First-principles data

| formula | symmetry | system | method | remark | result | expt. |
|---|---|---|---|---|---|---|
| LAMOX | P1, No. 1 | - | HSE06 hybrid DFT | - | computed Eg (direct) 4.15 eV; computed band gap including spin-orbit coupling 4.14 eV | - |
| Zn15RhO16 | Cm, No. 8 | - | r2SCANh | the magnetic order is undecided | magnetic moment 0.09 μB/atom | - |
| La4Nd4O7S4 | Cm, No. 8 | - | HSE06 hybrid DFT | 4f levels left out | computed Eg (direct) 1.05 eV; computed band gap including spin-orbit coupling 0.93 eV | - |
| Mg2ZnO3 | P-3m1, No. 164 | - | HSE06 hybrid DFT | - | average volume per atom 9.4 Å³/atom | - |
| dolomite-type MgSn(BO3)2 | - | - | HSE06 (on a learned potential's structures, which DFT didn't relax again where its forces were small, with any size correction from that potential's own relaxations, and in HSE06's lattice) | here with no correction for the supercell's size | HSE06 hybrid-functional 3D percolation barrier for oxygen vacancy hopping 1.25 eV | - |
| PbCl2-type barium bromide | - | - | r2SCAN meta-GGA | - | average volume per atom 34.5 Å³/atom | volume = 33.90 Å³/atom (diffraction) |
| 1T-platinum diselenide | P-3m1, No. 164 | - | r2SCAN+rVV10 | - | shear modulus 30 GPa; modulus of elasticity 73 GPa | - |
| LaOsGe3 | I4mm, No. 107 | (213) surface plane | r2SCAN meta-GGA | - | surface energy 1.32 J m-2 | - |
| Nb5Mo | C2/m, No. 12 | (10-1) surface plane | r2SCAN meta-GGA | - | workfunction 3.77 eV | - |
| CaTi2SnO6 | Amm2, No. 38 | - | HSE06 with spin-orbit coupling where it matters, over all directions | - | electron band mass 1.47 mₑ | - |
| RbAg2SbS4 | P3221, No. 154 | - | r2SCAN+rVV10 | - | computed energy band gap 1.02 eV | - |
| ZrNi4As2 | P42/mnm, No. 136 | - | r2SCAN meta-GGA | the magnetic order is undecided | magnetic moment 0.08 μB/atom | - |
| magnesium indium selenide | R-3m, No. 166 | - | HSE06+D3 | - | computed energy band gap 1.39 eV | - |
| Zr3Zn3C | Fd-3m, No. 227 | - | r2SCAN meta-GGA | - | enthalpy of formation -0.56 eV atom⁻¹ | - |
| Cs2Zn3SnP4 | Cm, No. 8 | (010) surface plane | band alignment (HSE06, as a correction to r2SCAN+rVV10) | a learned potential puts a cut that couldn't be used 0.06 J/m² lower | lowest carrier injection barrier from CdTe calculated with the HSE06 hybrid functional -2.32 eV; hole barrier height Φh from CdTe (HSE06, most stable facet) -2.32 eV; ΔEc relative to CdTe (HSE06, most stable surface) 1.56 eV | - |
| MgB2C2 | Cmce, No. 64 | - | HSE06 hybrid DFT | - | computed energy band gap 1.88 eV | - |
| InSiO3 | P-31m, No. 162 | - | HSE06 hybrid DFT | - | enthalpy of formation -2.25 eV atom⁻¹ | - |
| HfZrTc2 | Fm-3m, No. 225 | - | r2SCAN+rVV10 | - | incompressibility 194 GPa | - |
| monoclinic indium tantalate | - | - | r2SCAN+rVV10 | - | electron band mass 1.14 mₑ | - |
| V4C3 | Cmmm | interstitial Ne | r2SCAN meta-GGA | - | binding energy (BE) of one additional Ne atom -5.46 eV; effective volume of one added neon atom 11.1 Å3; net spin moment change of the simulation cell after inserting one neon atom 0.00 μ_B | - |
| PrNi5B2 | P4/mmm, No. 123 | - | r2SCAN meta-GGA | - | enthalpy of formation -0.12 eV atom⁻¹ | - |
| Mg30CdZnO32 | P4/mmm, No. 123 | - | r2SCAN meta-GGA | - | crystallographic density Dx 3.90 g/cc; E_hull (compound itself excluded from the hull) 17 meV per atom; cohesive energy Ec 5.12 eV atom⁻¹ | - |
| ZrCrSi | Pnma, No. 62 | - | r2SCAN meta-GGA | - | enthalpy of formation -0.63 eV atom⁻¹ | - |
| Sc2TaN3 | Pnma, No. 62 | - | r2SCAN+rVV10 | - | incompressibility 268 GPa | - |
| Cu5Ge2 | Cmcm, No. 63 | fluorine interstitial | r2SCAN meta-GGA | - | effective volume of one added fluorine atom 14.2 Å3; net spin moment change of the simulation cell after inserting one fluorine atom 0.00 μ_B | - |
| cubic perovskite barium zirconate | - | - | G0W0 with spin-orbit coupling | - | computed energy band gap 5.12 eV | band gap = 5.3 eV (cubic perovskite) |
| Pr2Tb3Si4 | P21/c, No. 14 | - | r2SCAN meta-GGA | - | enthalpy of formation -0.84 eV atom⁻¹ | - |
| InAsS | P21/m, No. 11 | (100) surface plane | r2SCAN+rVV10 | - | surface energy 0.45 J m-2 | - |
| Ba2Rh2Sn | Immm, No. 71 | (001) surface plane | r2SCAN meta-GGA | - | surface energy 0.47 J m-2 | - |
| Nb3GaSi | Pmc21, No. 26 | (001) surface plane, sites: 2 | RPA, on RPBE's structures | - | ΔE_ads of CO at the RPA level -2.35 eV | - |
| AuAsO4 | C2/c, No. 15 | germanium on the arsenic site | the study of a defect (r2SCAN, against HSE06's band edges) | - | defect formation enthalpy at mid-gap EF under the growth conditions most favourable to the defect 2.15 eV | - |
| Mo2Ir2PtB5 | Imm2 | - | r2SCAN meta-GGA | - | incompressibility 295 GPa | - |